Compound, Symmetry, System, Theory, Remark, Result, expt.
Ga2BP3, P3m1, under biaxial strain of -0.75% in the (0001) plane, r2SCAN, -, unit cell dimension a 3.620 Å; unit-cell edge length c 9.055 Å; crystallographic density Dx 3.930 g/cm³; average nearest-neighbor distance ⟨dNN⟩ 2.155 Å; minimum first-shell distance around P 1.961 Å; first-shell P bond distance (max.) 2.347 Å, -
Sc6NiRu2Ir3, C2/m, +1% uniaxial deformation along [010], r2SCAN, -, unit cell dimension a 8.993 Å; unit-cell parameter b 6.482 Å; unit-cell edge length c 7.114 Å; crystallographic density Dx 9.355 g/cm³; average nearest-neighbor distance ⟨dNN⟩ 2.764 Å; minimum first-shell distance around Ir 2.764 Å, -
MgCdTe2, Pm, -, r2SCAN, -, unit cell dimension a 7.968 Å; unit-cell parameter b 4.675 Å; unit-cell edge length c 7.992 Å; crystallographic density Dx 4.617 g/cm³; average nearest-neighbor distance ⟨dNN⟩ 2.817 Å; interaxial angle β in the conventional cell 108.8 °, -
In3AlPAs3, Pmm2, at 2 GPa, HSE06, -, unit cell dimension a 4.156 Å; unit-cell parameter b 4.170 Å; unit-cell edge length c 11.77 Å; crystallographic density Dx 5.106 g/cm³; average nearest-neighbor distance ⟨dNN⟩ 2.527 Å; minimum first-shell distance around P 2.409 Å, -
BaCdOSe, P63mc, +1.5% biaxial strain in the (0001) plane, r2SCAN, -, unit cell dimension a 4.373 Å; unit-cell edge length c 12.46 Å; crystallographic density Dx 5.545 g/cm³; average nearest-neighbor distance ⟨dNN⟩ 2.389 Å; minimum first-shell distance around Cd 2.125 Å; first-shell Cd bond distance (max.) 2.125 Å, -
CsIn4I5, I4/m, -, r2SCAN, -, unit cell dimension a 11.30 Å; unit-cell edge length c 7.197 Å; crystallographic density Dx 4.435 g/cm³; average nearest-neighbor distance ⟨dNN⟩ 3.401 Å, -
InAl3P4, P-4m2, under an applied pressure of 2 GPa, r2SCAN, -, unit cell dimension a 3.912 Å; unit-cell edge length c 11.08 Å; crystallographic density Dx 3.130 g/cm³; average nearest-neighbor distance ⟨dNN⟩ 2.377 Å; minimum first-shell distance around In 2.505 Å; first-shell In bond distance (max.) 2.505 Å, -
ZrSe3 (zirconium triselenide), P2_1/m, under biaxial strain of +3% in the (001) plane, r²SCAN+D3(BJ), -, unit cell dimension a 5.591 Å; unit-cell parameter b 3.872 Å; unit-cell edge length c 9.326 Å; crystallographic density Dx 5.447 g/cm³; average nearest-neighbor distance ⟨dNN⟩ 2.544 Å; minimum first-shell distance around Zr 2.746 Å, "ZrSe3 (P21/m): a = 5.415, b = 3.753, c = 9.473 Å (295 K, powder X-ray diffraction, on the paper's own axes)"
CsCl-type YAg, -, -, PBEsol, -, unit cell dimension a 3.581 Å; crystallographic density Dx 7.117 g/cm³; average nearest-neighbor distance ⟨dNN⟩ 3.101 Å; average bond length from Ag to its 8 closest atoms 3.101 Å, "a = 3.62 Å (CsCl type, 298 K)"
double perovskite MgLa2GeO6, -, under an applied pressure of 10 GPa, HSE06, -, unit cell dimension a 5.417 Å; unit-cell edge length c 13.06 Å; crystallographic density Dx 7.064 g/cm³; average nearest-neighbor distance ⟨dNN⟩ 1.986 Å; minimum first-shell distance around La 2.411 Å; first-shell La bond distance (max.) 2.411 Å, -
KAgF6, R-3m, under an applied pressure of 1.5 GPa, r2SCAN, doubtful: two programs disagree under PBEsol, unit cell dimension a 7.436 Å; relative change in volume ΔV/V0 -5.518 %, -
ScAl3N4, Amm2, -0.8% uniaxial deformation along [010], r2SCAN, -, unit cell dimension a 3.171 Å; unit-cell parameter b 6.338 Å; unit-cell edge length c 9.063 Å; crystallographic density Dx 3.317 g/cm³; average nearest-neighbor distance ⟨dNN⟩ 1.913 Å; minimum first-shell distance around Sc 2.022 Å, -
delafossite LaCuO2, -, -, HSE06, -, unit cell dimension a 3.835 Å; unit-cell edge length c 17.04 Å; crystallographic density Dx 5.383 g/cm³; average nearest-neighbor distance ⟨dNN⟩ 1.967 Å; minimum first-shell distance around La 2.442 Å; first-shell La bond distance (max.) 2.442 Å, "a = 3.833, c = 17.092 Å (delafossite)"
CaB2GeO6, R-3, -, HSE06, -, unit cell dimension a 4.703 Å; unit-cell edge length c 15.71 Å; crystallographic density Dx 3.813 g/cm³; average nearest-neighbor distance ⟨dNN⟩ 1.525 Å, -
YCuOSe, P4/nmm, under an applied pressure of 2.5 GPa, r2SCAN, -, unit cell dimension a 3.847 Å; unit-cell edge length c 8.619 Å; crystallographic density Dx 6.443 g/cm³; average nearest-neighbor distance ⟨dNN⟩ 2.355 Å; minimum first-shell distance around O 2.225 Å; first-shell O bond distance (max.) 2.225 Å, "YCuOSe (P4/nmm) at ambient pressure: a = 3.881, c = 8.743 Å"
TiIr5, Cmmm, -, r2SCAN, -, unit cell dimension a 3.839 Å; unit-cell parameter b 11.61 Å; unit-cell edge length c 3.845 Å; crystallographic density Dx 19.56 g/cm³; average nearest-neighbor distance ⟨dNN⟩ 2.706 Å, -
In2Ga2AsSbP2, Pm, at 2 GPa, HSE06, -, unit cell dimension a 6.754 Å; unit-cell parameter b 4.129 Å; unit-cell edge length c 7.148 Å; crystallographic density Dx 5.228 g/cm³; average nearest-neighbor distance ⟨dNN⟩ 2.443 Å; minimum first-shell distance around Ga 2.334 Å, -
La2MnO4, I4/mmm, under an applied pressure of 16 GPa, HSE06, -, unit cell dimension a 3.845 Å; unit-cell edge length c 12.39 Å; crystallographic density Dx 7.193 g/cm³; average nearest-neighbor distance ⟨dNN⟩ 2.136 Å; minimum first-shell distance around O 1.923 Å; first-shell O bond distance (max.) 2.296 Å, -
BiSb3SeTe5, Cm, -, r²SCAN+rVV10, -, unit cell dimension a 20.77 Å; unit-cell parameter b 4.267 Å; unit-cell edge length c 7.390 Å; crystallographic density Dx 6.591 g/cm³; average nearest-neighbor distance ⟨dNN⟩ 3.000 Å; interaxial angle β in the conventional cell 96.72 °, -
CdAl4P4Te, R3m, -1% uniaxial strain along [11-20], r2SCAN, -, unit cell dimension a 3.962 Å; unit-cell edge length c 50.35 Å; crystallographic density Dx 3.457 g/cm³; average nearest-neighbor distance ⟨dNN⟩ 2.419 Å; minimum first-shell distance around P 2.384 Å; first-shell P bond distance (max.) 2.484 Å, -
alpha-Zr2N2S, -, -, r2SCAN, -, unit cell dimension a 3.619 Å; unit-cell edge length c 6.438 Å; crystallographic density Dx 5.515 g/cm³; average nearest-neighbor distance ⟨dNN⟩ 2.275 Å; minimum first-shell distance around Zr 2.137 Å; first-shell Zr bond distance (max.) 2.179 Å, "a = 3.605, c = 6.421 Å (powder, diffraction)"
SiGeS3Se, P1, -, r²SCAN+D3(BJ), -, unit cell dimension a 5.708 Å; unit-cell parameter b 5.771 Å; crystallographic density Dx 2.925 g/cm³; average nearest-neighbor distance ⟨dNN⟩ 2.178 Å; average bond length from Si to its 4 closest atoms 2.176 Å; average bond length from Ge to its 4 closest atoms 2.255 Å, -
Y3AlN, Pm-3m, -0.8% biaxial strain in the (111) plane, r2SCAN, -, unit cell dimension a 4.750 Å; crystallographic density Dx 4.768 g/cm³; average nearest-neighbor distance ⟨dNN⟩ 2.569 Å; minimum first-shell distance around N 2.375 Å; first-shell N bond distance (max.) 2.375 Å; out-of-plane strain normal to (111) 0.404 %, -
Tl2H2I3Br, Fmm2, +1% biaxial strain in the (001) plane, HSE06, -, unit cell dimension a 8.672 Å; unit-cell parameter b 11.41 Å; unit-cell edge length c 11.26 Å; crystallographic density Dx 5.194 g/cm³; average nearest-neighbor distance ⟨dNN⟩ 2.255 Å; minimum first-shell distance around H 1.522 Å, -
D022 Pd3In, -, under an applied pressure of 2.5 GPa, r2SCAN, -, unit cell dimension a 4.102 Å; unit-cell edge length c 7.490 Å; crystallographic density Dx 11.44 g/cm³; average nearest-neighbor distance ⟨dNN⟩ 2.777 Å; minimum first-shell distance around Pd 2.777 Å; first-shell Pd bond distance (max.) 2.900 Å, "Pd3In (I4/mmm) at ambient pressure: a = 4.1, c = 7.476 Å"
Mg3Zn3S2Te3Se, Cm, -, r2SCAN, -, unit cell dimension a 18.24 Å; unit-cell parameter b 4.207 Å; unit-cell edge length c 8.484 Å; crystallographic density Dx 4.169 g/cm³; average nearest-neighbor distance ⟨dNN⟩ 2.501 Å; interaxial angle β in the conventional cell 103.5 °, -
LaAgMo2O8 (silver lanthanum molybdate), I-4, -, HSE06, -, unit cell dimension a 5.391 Å; unit-cell edge length c 11.70 Å; crystallographic density Dx 5.537 g/cm³; average nearest-neighbor distance ⟨dNN⟩ 1.891 Å; average bond length from Mo to its 4 closest atoms 1.762 Å, -
GaAl3N4, P-43m, under biaxial strain of +0.75% in the (111) plane, r2SCAN, -, unit cell dimension a 4.419 Å; crystallographic density Dx 3.978 g/cm³; average nearest-neighbor distance ⟨dNN⟩ 1.901 Å; minimum first-shell distance around N 1.893 Å; first-shell N bond distance (max.) 1.961 Å; out-of-plane strain normal to (111) -0.273 %, -
MgRhN, P4/mmm, -, r2SCAN, -, unit cell dimension a 3.089 Å; unit-cell edge length c 3.841 Å; crystallographic density Dx 6.398 g/cm³; average nearest-neighbor distance ⟨dNN⟩ 2.009 Å; average bond length from Mg to its 4 closest atoms 2.184 Å, -
RbLi2F3, Immm, -, r2SCAN, -, unit cell dimension a 3.856 Å; unit-cell parameter b 3.859 Å; unit-cell edge length c 9.775 Å; crystallographic density Dx 3.570 g/cm³; average nearest-neighbor distance ⟨dNN⟩ 2.064 Å, -
NaPbIrH6, P3m1, -, r2SCAN, -, unit cell dimension a 4.957 Å; unit-cell edge length c 4.982 Å; crystallographic density Dx 6.710 g/cm³; average nearest-neighbor distance ⟨dNN⟩ 1.848 Å, -
Mg2NF, I4_1/amd, -, r2SCAN, -, unit cell dimension a 4.161 Å; unit-cell edge length c 10.04 Å; crystallographic density Dx 3.118 g/cm³; average nearest-neighbor distance ⟨dNN⟩ 2.114 Å; minimum first-shell distance around N 2.114 Å; first-shell N bond distance (max.) 2.133 Å, "a = 4.186, c = 10.042 Å (tetragonal, powder X-ray diffraction), density = 3.07 g/cm³ (tetragonal, X-ray density, powder X-ray diffraction)"